formula & space group & expt. & functional & result \\
\hline
HgZn3S4 & I-42m, tetragonal & - & HSE06 & theoretical band gap 2.4 eV \\
Ta5Ga3 & I4/mcm & formation enthalpy = -226.4 kJ/mol (powder, direct synthesis calorimetry at 1373 K) & r²SCAN & formation energy -0.3 eV/atom \\
Pt2CuGa(112) surface & P4/mmm, tetragonal & - & r²SCAN & surface energy 1.7 J/m2 \\
crystal of silicon grown at 1200 °C with boron impurities at a density of 10^19.45 cm⁻³ & - & - & HSE (25% exact exchange in Si, 33% in Ge) & acceptor level 0.0283 eV \\
Ir2BeSi & Fm-3m, cubic & - & PBE & volume 12 Å³/atom \\
CsAuSn2(010) surface & Cmcm, orthorhombic & - & r²SCAN & work function 1.6 eV \\
InI & Fm-3m, cubic & - & HSE06 & theoretical least direct gap 1.73 eV; theoretical band gap with spin-orbit coupling 1.66 eV \\
AgTi2TaS6 & R-3, rhombohedral & - & r²SCAN+rVV10 & formation energy -1.2 eV/atom \\